Calculated properties

MACE-MPA-0 (machine-learned potential) run on hexagonal Cu6InPt in P-6m2, under an applied pressure of 7.5 GPa finished: mean atomic volume = 12.9 A^3/atom
GGA-PBEsol run on tetragonal Al5Cu2Ni2Ru in P4mm finished: compression modulus = 162 GPa
r2SCAN+D3(BJ) run on monoclinic C6H8N2 in P21/c, under an applied pressure of 6 GPa finished: calculated energy band gap = 2.38 eV
rSCAN run on orthorhombic IrSe3Y4 in Cmmm finished: electronic density of states near the Fermi level (within about 0.2 eV) = 0.639 states/eV per atom
rVV10+SOC run on rhombohedral iron(II,III) sulfide (Fe3S4) in R-3m, fixed Bi3S4 cell finished: electronic density of states near the Fermi level (within about 0.2 eV) = 0.838 states/eV per atom, highest spin magnetic moment among all atomic sites = 2.653 μ_B, largest single-atom μ_orb (magnitude) = 0.071 μ_B [measured: unstrained Fe3S4 (Fd-3m): ordered moment = 3 μB (for Fe, 10 K, neutron powder diffraction)]
GGA-PBEsol run on tetragonal AgF4La in P4/mmm finished: softest optical mode frequency at q = 0 (negative if unstable) = 73.97 cm⁻¹, average high-frequency dielectric constant = 2.812, long-wavelength index of refraction (isotropic average) = 1.677, birefringence Δn (ne − no) = -0.018
AM05 run on cubic Be4FeSi in F-43m (remark: without LO-TO splitting) finished: highest phonon wavenumber at q = 0 (without LO–TO splitting) = 974 cm⁻¹
OFR2 run on monoclinic BiCu3Se4 in C2/m (remark: doubtful: it includes the strain energy of another functional's geometry) finished: formation enthalpy = -0.16 eV/atom
r2SCAN+rVV10 run on orthorhombic tin monoxide (SnO) in Pca21, under uniaxial strain of +3% in the [100] direction finished: hole effective mass (harmonic mean over directions) = 0.841 m_e, median optical transition energy E_med = 4.538 eV, strain energy per atom = 2.273 meV per atom, uniaxial stress (tension positive) = 1.495 GPa
EAM (force field) run on tetragonal Cu4Pd5 in I4/mmm, (100) in-plane biaxial strain of -2% finished: mean atomic volume = 13.4 A^3/atom
GGA-PBEsol run on rhombohedral As4BIn4Sb in R3m finished: electronic density of states near the Fermi level (within about 0.2 eV) = 0.100 states/eV per atom
vdW-DF-C09 run on orthorhombic Ga3N2P in Cmc21 finished: calculated minimum direct energy gap = 1.824 eV
TPSSh run on orthorhombic MgSTe3Zn3 in Amm2, under uniaxial strain of +1% in the [100] direction finished: calculated minimum direct energy gap = 1.301 eV
GGA-PBEsol run on trigonal OSeSn in P31 finished: mean atomic volume = 24.5 A^3/atom
r²SCAN run on W2Nb2C3 in C2/m finished: electronic density of states near the Fermi level (within about 0.2 eV) = 0.399 states/eV per atom
optPBE-vdW run on trigonal AsCaCd2Sb in P3m1 finished: formation enthalpy = -0.53 eV/atom
rev-vdW-DF2 run on WNb3S7Te in Pm, -1.2% biaxial strain in the (001) plane finished: electronic density of states near the Fermi level (within about 0.4 eV) = 0.658 states/eV per atom, strain energy per atom = 4.507 meV per atom, average in-plane stress (σxx + σyy)/2 (tensile > 0) = -2.690 GPa
r²SCAN run on monoclinic CrFeO6Sr4 in C2/m, under uniaxial strain of +1.6% in the [001] direction finished: a = 5.252 angstrom, b = 12.92 angstrom, c-axis length = 5.348 angstrom, crystal density = 5.097 g cm⁻³, average nearest-neighbour interatomic distance = 2.163 angstrom, shortest bond length from Sr to its first coordination sphere = 2.501 angstrom
PBEsol+SOC run on YFeB in P4/nmm, +3% biaxial strain in the (001) plane, other dimensions held finished: magnetization M = 0.00 μB per atom
GGA-PBEsol run on HfZrW2C4 in P2/m finished: compression modulus = 317 GPa
HSE06+D3(BJ) run on C4H12Br6O4Ta2 in P-1, at 1.5 GPa finished: softest optical mode frequency at q = 0 (negative if unstable) = 33.22 cm⁻¹
r²SCAN run on TaMnPd6 in P-6m2 finished: magnetization M = 0.55 μB per atom
GGA-PBEsol run on orthorhombic HfSi4V2W in Pmm2 finished: crystal density = 8.314 g cm⁻³, average nearest-neighbour interatomic distance = 2.536 angstrom, a = 3.075 angstrom, b = 7.833 angstrom, c-axis length = 4.780 angstrom, mean bond length between the V site and its 12 nearest neighbours = 2.734 angstrom
vdW-DF-cx run on trigonal H6MgSr2 in P-3m1, under uniaxial strain of -1% in the [11-20] direction (remark: doubtful) finished: electron effective mass = 0.40 m_e
r²SCAN run on monoclinic Bi2CdS4 in C2/m finished: hole effective mass (harmonic mean over directions) = 0.812 m_e
HSE run on tetragonal Ir3Ni in P4/mmm (remark: doubtful: it includes the strain energy of another functional's geometry) finished: formation enthalpy = 0.04 eV/atom
r²SCAN run on orthorhombic Cd5PRu6 in Immm finished: crystal density = 10.35 g cm⁻³, average nearest-neighbour interatomic distance = 2.539 angstrom, a = 4.407 angstrom, b = 6.625 angstrom, c-axis length = 13.19 angstrom, mean bond length between the Cd site and its 14 nearest neighbours = 2.990 angstrom
r²SCAN run on cubic palladium monotelluride (PdTe) in F-43m finished: mean atomic volume = 26.9 A^3/atom [measured: PdTe (P63/mmc): volume = 21.17 Å³/atom (diffraction)]
GGA-PBEsol run on tetragonal HfNbSnTi in P4mm finished: formation enthalpy = -0.30 eV/atom
MACE-MPA-0 (machine-learned potential) run on rhombohedral LuNaTe2 in R-3m finished: compression modulus = 29 GPa
HSE run on orthorhombic Cs2HfNa2Se4 in C222, fixed Cs2Na2HfTe4 cell finished: average nearest-neighbour interatomic distance = 2.907 angstrom, mean bond length between the Se site and its 3 nearest neighbours = 2.843 angstrom
DFT-LDA run on orthorhombic SbTi2 in Pnma finished: electronic density of states near the Fermi level (within about 0.4 eV) = 0.992 states/eV per atom